First-principles data

trigonal PbSiCl6 (P312, No. 149) by MACE-MPA-0+D3(BJ) (machine-learned potential) → cell volume per atom 30.6 Å^3/atom
orthorhombic Sc2ZrAs2Se2 (Pmmm, No. 47), +4.5% (010) biaxial strain by PET-OMat-S (machine-learned potential) → cell volume per atom 24.6 Å^3/atom
trigonal InGa3Te4 (P3m1, No. 156) by PET-MAD-S 1.6+D3(BJ) (machine-learned potential) → cell volume per atom 31.4 Å^3/atom
rhombohedral Si3Ge3N8 (R3, No. 146) by PET-MAD-S 1.6 (machine-learned potential) → cell volume per atom 10.4 Å^3/atom
tetragonal InGaBi2 (P-4m2, No. 115) by DFT-PBEsol → cell volume per atom 34.6 Å^3/atom
Ca4Nb2O9 (P-3m1) by DFT-r2SCAN → cell volume per atom 14.1 Å^3/atom
tetragonal potassium hexafluorobismuthate(V) (P42/mcm, No. 132) by SevenNet-l3i5 (machine-learned potential) → cell volume per atom 18.8 Å^3/atom [experimental value: KBiF6 (P-4c2): volume = 17.33 Å³/atom (diffraction)]
tetragonal SnTa2CGe2 (I-4m2, No. 119) by DFT-PBEsol → cell volume per atom 21.3 Å^3/atom
WCrGe2Si2 (Amm2) by r2SCAN+SOC → cell volume per atom 13.5 Å^3/atom
rhombohedral BaCaF2I2 (R3m, No. 160) by DFT-PBEsol → cell volume per atom 28.9 Å^3/atom
orthorhombic RhCo3 (Pmm2, No. 25) by MACE-MPA-0 (machine-learned potential) → cell volume per atom 11.9 Å^3/atom
ScSbSeTe2 (R3m) by PBE+D3(BJ) → cell volume per atom 27.7 Å^3/atom
CaGa2P2 (P63/mmc) by PET-OMAD-S (machine-learned potential) → cell volume per atom 20.5 Å^3/atom
monoclinic In2Ga2AsSb3 (Cm, No. 8) by DFT-r2SCAN → cell volume per atom 30.3 Å^3/atom
monoclinic Ru5Cu2Al3 (P2/m, No. 10), at 5 GPa by DFT-PBEsol → cell volume per atom 12.7 Å^3/atom
rhombohedral YV3O6 (R3, No. 146) by r2SCAN+D3(BJ) → cell volume per atom 10.7 Å^3/atom
orthorhombic caustic soda (Pbcm, No. 57) by DFT-PBEsol → cell volume per atom 9.6 Å^3/atom [experimental value: NaOH (P21/m): volume = 10.98 Å³/atom (diffraction)]
orthorhombic Pb2HfTiO6 (Pmm2, No. 25), -1% (001) biaxial strain by DFT-PBE → cell volume per atom 13.9 Å^3/atom
cubic TiCo (Pm-3m, No. 221) by DFT-r2SCAN → cell volume per atom 13.3 Å^3/atom
rhombohedral ZrMoC2 (R-3m, No. 166) by DFT-PBE → cell volume per atom 11.5 Å^3/atom
Sr2NbPbO6 (P4/mmm) by DFT (LDA) → cell volume per atom 14.1 Å^3/atom
monoclinic SiSn (Cm, No. 8) by GFN1-xTB (tight binding) → cell volume per atom 26.8 Å^3/atom
monoclinic In2GaAlN4 (Pm, No. 6) by GFN1-xTB (tight binding) → cell volume per atom 14.7 Å^3/atom
TaMoCo6 (P4/mmm) by DFT (LDA) (remark: doubtful) → cell volume per atom 11.0 Å^3/atom
tetragonal MnCoNi6 (P4/mmm, No. 123) by SevenNet-0 (machine-learned potential) → cell volume per atom 11.0 Å^3/atom
RuB2 (Pmmn), -2.4% uniaxial strain along [100] by DFT-r2SCAN → cell volume per atom 8.8 Å^3/atom [experimental value: unstrained RuB2 (Pmmn): volume = 8.97 Å³/atom (diffraction)]
orthorhombic InB5As6 (Amm2, No. 38), at 1.5 GPa by GFN1-xTB (tight binding) (remark: doubtful: it relaxed to a cell whose proportions differ from the given one's by over 8%) → cell volume per atom 16.7 Å^3/atom
monoclinic InGa5P6 (Cm, No. 8) by DFT-PBEsol → cell volume per atom 20.9 Å^3/atom
tetragonal rutile vanadium(IV) oxide by DFT-PBEsol → cell volume per atom 9.6 Å^3/atom [experimental value: volume = 9.77 Å³/atom (diffraction)]
orthorhombic TaNbN2 (Imm2, No. 44) by DFT (LDA) → cell volume per atom 10.5 Å^3/atom
monoclinic GdLa2Cd2As6 (C2/m, No. 12) by PBE+U → cell volume per atom 24.5 Å^3/atom
trigonal TaW2Mo2C5 (P3m1, No. 156) by DFT-r2SCAN → cell volume per atom 10.6 Å^3/atom